intermetallic Zr12Co15Al32 (space group R3m, rhombohedral) by r²SCAN → net magnetization 0.22 μB per atom
hafnium tungsten nitride Hf11WN16 (space group P-4, tetragonal) by HSE → cell volume per atom 10.8 Å^3/atom
barium polonide (1 0 0) (space group Fm-3m, cubic) by the study of adsorption in HSE06+D4 (starting from r2SCAN+rVV10's structures) → HSE06-D4 Ead of O 1.44 eV, HSE06-D4 Ead of S 0.14 eV, HSE06+D4 adsorption energy difference (O minus S) 1.30 eV
intermetallic HfRu2In2 (space group I4/mmm, tetragonal) by r²SCAN → modulus of rigidity 79 GPa, elastic modulus (E) 202 GPa
Al1 Si1 Te1 (space group R-3m, rhombohedral) by r²SCAN → ρ 3.61 g/cm³, energy above the convex hull of competing phases 1 meV per atom, E_coh per atom 3.82 eV/atom
CdAl2SnAs4 (space group I-4) by r2SCAN+rVV10 → modulus of rigidity 34 GPa, elastic modulus (E) 88 GPa
RbAu5 (space group P6/mmm) by r²SCAN → cell volume per atom 22.0 Å^3/atom [expt.: volume 21.30 Å³/atom (diffraction)]
tin diselenide (space group C2/m, monoclinic) by r2SCAN+rVV10 → modulus of rigidity 19 GPa, elastic modulus (E) 50 GPa
C1 Mo2 Nb3 Si3 (space group P63/mcm, hexagonal) by r²SCAN → cell volume per atom 14.0 Å^3/atom
intermetallic SrRuIn4 (0 0 1) (space group Pmma, orthorhombic) by r²SCAN → work function φ 3.05 eV
Ca5 Li8 Mg1 N12 Si4 (space group C2/m, monoclinic) by an estimate of Ce³⁺'s light (PBEsol ΔSCF and a learned potential's force constants, scaled to measurement) → estimated Ce³⁺ 5d–4f photoluminescence (PL) energy 2.19 eV
barium hafnium osmium oxide Ba2HfOsO6 (space group Fm-3m, cubic), neutral oxygen vacancy (V_O), oxygen chemical potential at its upper limit by r²SCAN → formation energy 5.44 eV
As3 Ga3 Ge2 (space group I213, cubic) by HSE → calculated band gap Eg 0.17 eV
intermetallic ErScNi (space group Pm, monoclinic), species: H2 O2 by r²SCAN → energy release (−ΔE) on reactive uptake of H2 2.33 eV per molecule, relative mass taken up as H2 in the first step 0.74 %, energy release (−ΔE) on reactive uptake of O2 13.13 eV per molecule, relative mass taken up as O2 in the first step 8.9 %
Sm2Zr2O5SeS (space group C2/m) by HSE (remark: 4f levels left out) → calculated Eg (direct) 2.99 eV, bandgap calculated with spin–orbit coupling (SOC) 2.87 eV
terbium pyrogermanate (space group P1, triclinic) by HSE (remark: 4f levels left out) → calculated Eg (direct) 5.70 eV, bandgap calculated with spin–orbit coupling (SOC) 5.61 eV
Cu3Sc2AlO6 (space group P63/mcm) by HSE → calculated band gap Eg 3.56 eV
As1 Ni9 Si2 (space group Cmmm, orthorhombic) by r²SCAN → ρ 8.56 g/cm³, energy above the convex hull of competing phases 21 meV per atom, E_coh per atom 4.84 eV/atom, density of states at the Fermi energy 0.37 per eV per atom
intermetallic TaPt2 (1 0 2) (space group Pnma, orthorhombic) by r²SCAN → work function φ 4.36 eV
rubidium barium telluride Rb2Ba2Te3 (space group I213, cubic) by r2SCAN+rVV10 → cell volume per atom 41.3 Å^3/atom
Ca1 Hf2 O7 Si1 (space group Cmcm, orthorhombic) by HSE → calculated Eg (direct) 6.12 eV, bandgap calculated with spin–orbit coupling (SOC) 5.97 eV
Al1 Ba1 O6 Sr1 Ta1 (1 0 0) (space group F-43m, cubic) by r²SCAN → surface energy 1.33 J/m²
Bi1 F2 I1 (space group P3m1, trigonal) by r2SCAN+rVV10 → ΔHf -1.82 eV/atom
calcium tungsten molybdenum sulfide CaWMo2S4 (space group P-1, triclinic) by r2SCAN+rVV10 → cell volume per atom 19.0 Å^3/atom